Simulation summary

GW (G0W0@PBE) run on rocksalt CaSe, at a pressure of 2 GPa finished: calculated direct band gap = 4.565 eV; vs measured: CaSe (NaCl type, Fm-3m) at ambient pressure: smallest direct gap = 4.9 eV (single crystal, 2 K, direct gap at X point)
HSE06 run on B1 BaS, +2.4% biaxial (001) strain at constant perpendicular cell length finished: calculated E_gap = 3.16 eV; vs measured: unstrained BaS (rock salt, Fm-3m): band gap = 3.78 eV (indirect)
GGA-PBEsol run on ordered TaAs0.5P0.5 (space group P-6m2, #187) (remark: doubtful) finished: resistivity ρ at 300 K = 20.6 uOhm cm
LDA run on alpha-CsCl (space group Pm-3m) finished: Poisson's ratio (Voigt–Reuss–Hill average) = 0.261, isotropic aggregate VP = 3.147 km s⁻¹, speed of sound (shear waves, polycrystal) = 1.791 km s⁻¹, Debye temperature from elastic constants = 187.8 K; vs measured: Poisson's ratio = 0.27 (cubic, 293 K, polycrystal average from single-crystal data), longitudinal speed of sound = 2.82 km/s (CsCl type, 286 K, Hill average from single-crystal constants, ultrasonic pulse), transverse speed of sound = 1.576 km/s (CsCl type, 293 K, Hill average from single-crystal constants, ultrasonic pulse), Debye temperature = 168 K (CsCl structure, from elastic constants, near 0 K)
GGA-PBEsol run on CSi7 (space group P-4m2, #115) finished: elastic stiffness coefficient c33 = 183.2 GPa, elastic stiffness coefficient c44 = 80.62 GPa, Poisson's ratio (Voigt–Reuss–Hill average) = 0.246, empirical Vickers hardness estimate = 9.948 GPa, isotropic aggregate VP = 8.834 km s⁻¹, speed of sound (shear waves, polycrystal) = 5.124 km s⁻¹
GGA-PBEsol run on HfWN2 (space group P-6m2, #187) finished: volume per atom = 10.8 Å3/atom
GGA-PBEsol run on MgGeN2 (space group R-3m, #166) finished: VRH shear modulus G = 152.4 GPa, Hill-averaged Young's modulus = 363.8 GPa, elastic stiffness coefficient c11 = 454.2 GPa, elastic stiffness coefficient c12 = 114.2 GPa, elastic stiffness coefficient c13 = 54.00 GPa
GGA-PBEsol run on Al finished: lattice parameter a = 4.014 Å, crystal density = 2.770 g/cm³, mean nearest-neighbour (NN) spacing = 2.839 Å, minimum distance from Al to its nearest neighbors = 2.839 Å, distance from aluminum to the furthest atom in its first coordination sphere = 2.839 Å; vs measured: a = 4.04 Å, density = 2.7 g/cm³ (cubic, 293 K)
Stillinger-Weber (force field) run on CdHgTe2 (space group P3m1) finished: volume per atom = 33.8 Å3/atom
GGA-PBEsol run on Ta2Be (space group I4/mcm, #140) finished: volume per atom = 14.5 Å3/atom
GGA-PBE run on WNb (space group Pm-3m, #221) finished: volume per atom = 17.0 Å3/atom
GGA-PBE run on ZnSe, +1.5% biaxial (001) strain at constant perpendicular cell length finished: me* = 0.09 m_e; vs measured: unstrained ZnSe (cubic, F-43m): electron mass = 0.17 m_e
r²SCAN run on calcite LuBO3 (space group R-3c, #167) finished: me* = 0.47 m_e
HSE06 run on ScAuGe (space group F-43m), on the lattice of ScAuSn finished: calculated direct band gap = 0.491 eV
PBE0@PBE run on rocksalt SrS, (001)-plane biaxial strain: +3.6% finished: calculated E_gap = 4.21 eV; vs measured: unstrained SrS (rock salt, Fm-3m): band gap = 4.3 eV (indirect)
PET-OMat-S+D3(BJ) (machine-learned potential) run on ordered Ga0.5Al0.5P (space group P3m1, #156), (0001)-plane biaxial strain: -2% finished: elastic strain energy = 10.25 meV/atom, half-trace of the in-plane stress tensor (compression negative) = -4.203 GPa
PBE0@PBE run on PbFCl-type LaSF, +3% biaxial (001) strain at constant perpendicular cell length finished: calculated direct band gap = 3.412 eV; vs measured: unstrained LaSF (tetragonal, PbFCl type, P4/nmm): optical gap = 3.0 eV (diffuse reflectance)
r²SCAN run on NaN3 (space group R-3m, #166), uniaxial [11-20] strain of +3% (remark: doubtful: the cells may differ in a second way, such as a distortion that only some of them made, so their differences needn't come from the stated change) finished: me* = 1.04 m_e
GW (G0W0@PBE) run on Si finished: calculated direct band gap = 3.179 eV; vs measured: smallest direct gap = 3.4 eV (298 K, at Γ)
GGA-PBEsol run on ordered Mg0.5Zn0.5Se (space group Cm, #8) finished: me* = 0.14 m_e
GGA-PBEsol run on zinc-blende BeS (space group F-43m) finished: calculated direct band gap = 5.542 eV
GGA-PBEsol run on BeMoO4 (space group F-43m) finished: enthalpy of formation = -2.29 eV atom⁻¹
GGA-PBEsol run on K4H3I (space group Pm-3m, #221) (remark: doubtful: the cell and its end members may not have kept one structure) finished: enthalpy of mixing ΔH_mix from the Fm-3m end members KI and KH = 136.4 meV/atom
GW (G0W0@PBE) run on B1 CaS, (111)-plane biaxial strain: -0.8% finished: calculated E_gap = 4.03 eV; vs measured: unstrained CaS (NaCl structure, Fm-3m): band gap = 4.43 eV (2 K, indirect, X-Gamma)
r²SCAN run on marcasite-type OsP2 finished: direction-averaged hole mass mh (harmonic mean) = 1.038 m_e
GGA-PBEsol run on ordered CdS0.5Se0.5 (space group P-4m2, #115), uniaxial [001] strain of -1% finished: volume per atom = 26.4 Å3/atom
MS2 run on ordered Sc0.5Al0.5N (space group P-4m2, #115) finished: direction-averaged hole mass mh (harmonic mean) = 1.978 m_e
GGA-PBEsol run on Cu, at a pressure of 1.5 GPa finished: DOS near EF (about ±0.2 eV) = 0.295 states/eV per atom, average Fermi velocity = 10.99 10⁵ m/s, VRH shear modulus G = 60.53 GPa, Hill-averaged Young's modulus = 162.5 GPa, elastic stiffness coefficient c11 = 213.0 GPa, elastic stiffness coefficient c12 = 151.6 GPa; vs measured: Cu (Fm-3m) at ambient pressure: shear modulus = 44 GPa (approximate value), C11 = 170 GPa (single crystal, 300 K, ultrasonic pulse-echo); Cu (fcc, Fm-3m) at ambient pressure: Young's modulus = 125 GPa (298 K), C12 = 122.5 GPa
GGA-PBEsol run on blue gold (AuIn2), (111)-plane biaxial strain: +3% (remark: doubtful) finished: resistivity ρ at 300 K = 8.2 uOhm cm; vs measured: unstrained AuIn2 (Fm-3m): resistivity = 6.3 μΩ cm (273 K)
GGA-PBEsol run on zincblende Si0.5Ge0.5 (space group F-43m, #216) (remark: without LO-TO splitting) finished: maximum zone-center phonon frequency (no LO-TO splitting) = 407 cm-1; vs measured: Si0.5Ge0.5 (diamond-type random alloy, Fd-3m): highest zone-centre phonon = 490 cm⁻¹ (film, 300 K, Raman scattering)
LDA run on ε-HfH2, (001)-plane biaxial strain: -1.6% finished: volume per atom = 8.2 Å3/atom; vs measured: unstrained HfH2 (I4/mmm): volume = 8.77 Å³/atom (diffraction)
WC run on hcp Pb (space group P63/mmc) finished: DOS near EF (about ±0.2 eV) = 0.547 states/eV per atom